{"compound": "MgNi2In", "space_group": "P4/mmm", "method": "r2SCAN", "reflection dip wavelength λ_dip [nm]": 480, "reflectivity at the dip wavelength [%]": 35}
{"compound": "BaZr2Bi2", "space_group": "I4/mmm", "method": "r²SCAN+rVV10", "bulk modulus B_0 [GPa]": 50}
{"compound": "Ba2Pd6PtSi", "space_group": "C2/m", "method": "r2SCAN", "N(E_F) with SOC [per eV per atom]": 0.27}
{"compound": "K2Zn(SO4)2", "space_group": "P21/c", "method": "r2SCAN", "electron effective mass at 10° from the normal to the ab plane [m₀]": 0.54, "electron effective mass along b [m₀]": 0.61, "effective electron mass at 10° to the a direction [m₀]": 0.62}
{"compound": "Ba5CaTe6", "space_group": "C2/m", "method": "r²SCAN+rVV10", "effective electron mass at 9° to the a direction [m₀]": 0.38, "electron effective mass at 9° from the normal to the ab plane [m₀]": 0.39, "electron effective mass along b [m₀]": 0.40}
{"compound": "Ba8PdGa2", "space_group": "C2/m", "method": "r2SCAN", "g(E_F) [per eV per atom]": 0.60}
{"compound": "Sr2FeOsO6", "space_group": "Fm-3m", "method": "HSE06", "theoretical energy gap [eV]": 1.79}
{"compound": "Ba2MnS3", "space_group": "Pnma", "measured": "ordered moment = 3.38 μB (orthorhombic Pnma, single crystal, for Mn, 4 K, single-crystal neutron diffraction)", "method": "r²SCAN+rVV10", "maximum integrated spin magnetization within an atomic sphere [μ_B]": 4.09, "energy difference E_non-AM − E_AM between the most stable non-altermagnetic and altermagnetic orders [meV per magnetic atom]": -45}
{"compound": "Na3MnTi2Te6", "space_group": "C2/m", "method": "r²SCAN+rVV10", "V_zz at the Mn nucleus [×10²¹ V/m²]": 2.51, "Mn-site field-gradient asymmetry parameter": 0.08, "absolute value of the nuclear quadrupole coupling constant of manganese [MHz]": 20.0, "highest ν_NQR(Mn) [MHz]": 6.00, "V_zz at the Ti nucleus [×10²¹ V/m²]": 2.60, "Ti-site field-gradient asymmetry parameter": 0.83}
{"compound": "C14H14Cu2I2N4", "space_group": "P-1", "method": "r²SCAN+rVV10", "electron effective mass at 6° from [101] [m₀]": 0.88, "electron effective mass at 11° from [10−1] [m₀]": 4.2, "electron effective mass m* along a direction tilted 6° from the reciprocal axis b* [m₀]": 8.3}
{"compound": "BaIn2SnBr6", "space_group": "R3", "method": "r²SCAN+rVV10", "distance between the nearest tin and bromine atoms [Å]": 2.87, "distance between the nearest indium and bromine atoms [Å]": 3.08, "distance between the nearest barium and bromine atoms [Å]": 3.22}
{"compound": "TiCrNi14", "space_group": "P4/mmm", "method": "r2SCAN", "volume per atom [Å3/atom]": 10.9}
{"compound": "Sr2MnRh4Sb3", "space_group": "P-4m2", "method": "r2SCAN", "average Bader volume of Sr [Å3]": 18.2, "average Bader volume of Mn [Å3]": 14.3, "average Bader volume of Rh [Å3]": 22.5, "average Bader volume of Sb [Å3]": 23.8}
{"compound": "YScCu", "space_group": "Pnma", "method": "r2SCAN", "volume per atom [Å3/atom]": 22.3}
{"compound": "Ba2SeO5", "space_group": "I4mm", "method": "r2SCAN", "first-order pressure coefficient of the electronic gap [meV/GPa]": 7.4, "theoretical derivative of the band gap with respect to ln V [eV]": -0.42, "theoretical volume deformation potential of the minimum direct band gap [eV]": -0.42, "hydrostatic bulk modulus [GPa]": 57.2}
{"compound": "CsSeS", "space_group": "P-1", "method": "r²SCAN+rVV10", "effective electron mass at 7° to the a direction [m₀]": 0.46, "electron effective mass m* along a direction tilted 15° from the reciprocal axis b* [m₀]": 2.7, "electron effective mass perpendicular to the ab plane [m₀]": 33}
{"compound": "Zr2Cu3Zn", "space_group": "P63/mmc", "method": "r2SCAN", "elastic modulus c11 [GPa]": 201, "elastic modulus c12 [GPa]": 83.1, "elastic modulus c13 [GPa]": 74.4, "elastic modulus c33 [GPa]": 192, "elastic modulus c44 [GPa]": 52.7}
{"compound": "Zr6RuRh5", "space_group": "Cmmm", "method": "r2SCAN", "plasma energy [eV]": 5.04, "root-mean-square Fermi velocity [×10⁵ m/s]": 4.54, "ρ·λ [×10⁻¹⁶ Ω m²]": 9.33, "smallest intraband plasma frequency [eV]": 4.81, "max. plasma freq. [eV]": 5.25, "figure of merit ρλ along the optimal transport axis [×10⁻¹⁶ Ω m²]": 8.61}
{"compound": "C24H24Cu2N6O12", "space_group": "P-1", "method": "r²SCAN+rVV10", "magnetization M [μB per atom]": 0.00}
{"compound": "MgIrB", "space_group": "P-6m2", "method": "r2SCAN", "orbital-resolved DOS at E_F for Ir 5d (eV⁻¹ per Ir atom)": 0.26, "orbital-resolved DOS at E_F for B 2p (eV⁻¹ per B atom)": 0.20}
{"compound": "Li3Fe2Cl8", "space_group": "C2/m", "method": "r²SCAN+U", "Fe atomic magnetic moment μ(Fe) [μ_B]": 3.74}
{"compound": "C5H6AgNO3", "space_group": "P21/c", "method": "r²SCAN+rVV10", "E_form [eV per atom]": -0.44}
{"compound": "TlGaUCl6", "space_group": "P-31c", "method": "r²SCAN+U", "6s-projected electron count per Tl site in the occupied bands": 2.0, "occupied Tl 6s band centre relative to the VBM [eV]": -3.94, "6p-projected electron count per Tl site in the occupied bands": 0.6, "4s-projected electron count per Ga site in the occupied bands": 2.0, "occupied Ga 4s band centre relative to the VBM [eV]": -2.79, "4p-projected electron count per Ga site in the occupied bands": 0.8}
{"compound": "Nb2MoRu", "space_group": "P4/mmm", "method": "r2SCAN", "average Bader volume of Nb [Å3]": 14.0, "average Bader volume of Mo [Å3]": 17.5, "average Bader volume of Ru [Å3]": 19.3}